- YSc3GaN5 (space group I4mm), on the lattice of YSc3InN5: rSCAN calculated band gap Eg 0.65 eV
- lead metastannate (PbSnO3) (space group P4mm, #99): HSE calculated band gap Eg 2.65 eV; vs measured: PbSnO3 (Fd-3m): band gap 2.8 eV (powder, UV-vis diffuse reflectance)
- TaNbO5 (space group Pmn2_1, #31), uniaxial [001] strain of +3%, laterally clamped: GGA-PBE calculated band gap Eg 2.12 eV
- Mg3ZnCd2S3Se3 (space group Cm, #8), -3% uniaxial deformation along [010]: HSE06@PBE calculated band gap Eg 2.56 eV
- YScInN3 (space group P3m1, #156), -2% uniaxial deformation along [0001]: GGA-PBEsol calculated band gap Eg 1.12 eV
- ordered AlP0.5Sb0.5 (space group R3m, #160): HSE03 calculated band gap Eg 0.95 eV
- AlBN2 (space group Amm2, #38), under 1.5 GPa pressure: LDA calculated band gap Eg 2.63 eV
- GaB2N2As (space group Cm, #8): PBE0@PBE calculated band gap Eg 1.65 eV
- BaSrZr2O6 (space group P4/mmm, #123): HSE06@PBE calculated band gap Eg 5.12 eV
- Pb3HfZr2O9 (space group Cmmm, #65), at the lattice parameters of Pb3HfTi2O9: PBE0 calculated band gap Eg 4.18 eV
- AgLiSb2F12 (space group R-3m, #166): HSE06@PBE calculated band gap Eg 3.83 eV
- TaZrSe4 (space group P-3m1, #164): vdW-DF calculated band gap Eg 0.00 eV
- ordered In0.5Al0.5Sb (space group P3m1, #156), P3m1 ordering, 17% unlike pairs: revTPSS calculated band gap Eg 0.54 eV
- Ga3Al2As4Sb (space group R3m, #160): HSE06+D3(BJ) calculated band gap Eg 0.56 eV
- HfZrO4 (space group Pc): vdW-DF2 calculated band gap Eg 3.69 eV
- NiAuSn6Bi2 (space group C2, #5), -0.75% (010) biaxial strain: GGA-PBE calculated band gap Eg 0.00 eV